{"compound": "cubic Zn3Bi2", "space_group": "Pn-3m", "method": "SevenNet-0 (machine-learned potential)", "cell volume per atom [Å3/atom]": 29.2}
{"compound": "NbSSe", "space_group": "P-6m2", "system": "-1.5% biaxial strain in the (0001) plane", "method": "GFN1-xTB (tight binding)", "cell volume per atom [Å3/atom]": 16.0}
{"compound": "triclinic NaH2As3O9", "space_group": "P-1", "system": "-1% biaxial strain parallel to (001)", "method": "PBEsol", "cell volume per atom [Å3/atom]": 11.6, "measured": "unstrained NaH2As3O9 (P-1): volume 11.56 Å³/atom (diffraction)"}
{"compound": "NbV2MoS6", "space_group": "R3", "method": "PBEsol", "cell volume per atom [Å3/atom]": 16.1}
{"compound": "tetragonal cupric oxide", "space_group": "P4_2/mmc", "system": "-1.5% biaxial strain parallel to (001)", "method": "CHGNet 0.3.0 (machine-learned potential)", "cell volume per atom [Å3/atom]": 10.9, "measured": "unstrained CuO (C2/c): volume 10.13 Å³/atom (diffraction)"}
{"compound": "Ti2SnO6", "space_group": "C2", "method": "PBEsol", "cell volume per atom [Å3/atom]": 18.8}
{"compound": "hexagonal YLuO3", "space_group": "P6_3/mmc", "system": "-1.2% uniaxial deformation along [0001]", "method": "MACE-MPA-0 (machine-learned potential)", "cell volume per atom [Å3/atom]": 14.7}
{"compound": "tetragonal lead(IV) sulfide", "space_group": "I4/mcm", "method": "PBE", "cell volume per atom [Å3/atom]": 24.2}
{"compound": "galena (PbS)", "space_group": "Fm-3m", "method": "PBE", "cell volume per atom [Å3/atom]": 27.0, "measured": "volume 25.91 Å³/atom (150 K, diffraction)"}
{"compound": "trigonal Ir2Ni2SiGe", "space_group": "P3m1", "method": "PET-OMat-S (machine-learned potential)", "cell volume per atom [Å3/atom]": 13.0}
{"compound": "Co5Ge2Si3", "space_group": "P4/mmm", "system": "at 4 GPa", "method": "PET-OMat-S (machine-learned potential)", "cell volume per atom [Å3/atom]": 11.3}
{"compound": "rhombohedral In2CS", "space_group": "R3m", "system": "+1% biaxial strain parallel to (0001)", "method": "PBEsol", "cell volume per atom [Å3/atom]": 20.9}